digallium pentatelluride (Ga2Te5) (I4/m, tetragonal)
functional: r²SCAN
lowest optical phonon at the zone centre (negative if imaginary): 65.82 cm⁻¹
mean electronic relative permittivity: 12.08
long-wavelength refractive index (mean over directions): 3.476

K2TeO4 (I-42m)
functional: PBEsol
volume: 26 Å³ per atom
observed: K2TeO4 (Pnma): volume = 18.52 Å³/atom (diffraction)

Al6C3TeS2 (C2)
functional: PBEsol
highest zone-centre vibration of the computed cell: 691.1 cm⁻¹
energy of mixing from Al2CS and Al2CTe in the P-4m2 structure: 29.35 meV/atom

CsCl-type cesium iodide (Pm-3m, cubic)
functional: MS0
volume: 50 Å³ per atom
observed: volume = 47.62 Å³/atom (diffraction)

Ga5N4P (Imm2, orthorhombic)
functional: TPSS
calculated band gap: 0.0 eV

ScZrAu6 (P4/mmm)
functional: r²SCAN+SOC
calculated band gap: 0.0 eV

Ca3N2OZn (P4/mmm, tetragonal)
functional: r²SCAN
calculated smallest direct gap: 1.515 eV

MoW5 (Cmmm, orthorhombic)
functional: r²SCAN+SOC
volume: 16 Å³ per atom